Simulation summary

RhAl (rhodium aluminide) (P3m1) by DFT (PBEsol) -> V/N 14 Å3/atom
Ba₃Au₂ (R3̄) by PET-OMat-S (machine-learned potential) -> V/N 39 Å3/atom
KYO₂ (R3̄m) by r2SCAN meta-GGA -> V/N 16 Å3/atom
MgNiFe₄O₈ (R3m) by MACE-MPA-0 (machine-learned potential) -> V/N 11 Å3/atom
SrAl₂Si₂ (P3̄m1), external pressure of 6 GPa by r2SCAN meta-GGA -> V/N 21 Å3/atom
TiF (titanium monofluoride) (P4₂/mmc), external pressure of 10 GPa by DFT-LDA -> V/N 12 Å3/atom
zinc-blende niobium nitride (F4̄3m) by DFT (PBE) -> V/N 14 Å3/atom; vs lab value: NbN (Fm-3m): volume = 10.52 Å³/atom (diffraction)
Ga₂Al₄NAs₅ (P3m1) by PET-OMAD-S (machine-learned potential) -> V/N 21 Å3/atom
Hf₃Zr₂C₂N₃ (Cm), (100) in-plane biaxial strain of +3% by PET-OMAD-S (machine-learned potential) -> V/N 12 Å3/atom
Nb₂TiVO₈ (Pmmm), (001) in-plane biaxial strain of +3% by MACE-MPA-0 (machine-learned potential) -> V/N 12 Å3/atom
EuBaHfTiO₆ (F4̄3m), (001) in-plane biaxial strain of -2% by CHGNet 0.3.0+D3(BJ) (machine-learned potential) -> V/N 13 Å3/atom
Ru₄HfNbSi₄ (P4/mmm) by BLYP -> V/N 16 Å3/atom
Sn4S7Se (R3m) by DFT (PBE) -> V/N 25 Å3/atom
half-Heusler MgCuBi by optB86b-vdW -> V/N 22 Å3/atom
chalcopyrite silver indium selenide, external pressure of 3 GPa by DFT (PBE) -> V/N 27 Å3/atom; vs lab value: AgInSe2 (I-42d) at ambient pressure: volume = 27.00 Å³/atom (diffraction)
CdZnS₂ (P3m1), uniaxially strained by +2% along [0001] by PET-OMAD-S (machine-learned potential) -> V/N 22 Å3/atom
GeSi₂ (C2/m), uniaxially strained by -3% along [100] by GFN1-xTB (tight binding) -> V/N 23 Å3/atom
PtAgCuAl (Pmmm), uniaxially strained by +1.2% along [001] by DFT (PBE) -> V/N 15 Å3/atom
KMgScN2 (P-4m2) by DFT (PBEsol) -> V/N 19 Å3/atom
ZrTiSi₂ (Pmn2₁), (010) in-plane biaxial strain of +0.8% by DFT (PBE) -> V/N 17 Å3/atom
InGaSe₃ (C2/m) by DFT (PBEsol) -> V/N 24 Å3/atom
CoAg₂Cu (Pmm2), external pressure of 6 GPa by DFT-LDA -> V/N 13 Å3/atom
In₃P₂As (P3m1), (0001) in-plane biaxial strain of -1.5% by DFT (PBEsol) -> V/N 26 Å3/atom
Os₂P₂NCl (Pc) by SevenNet-0 (machine-learned potential) -> V/N 14 Å3/atom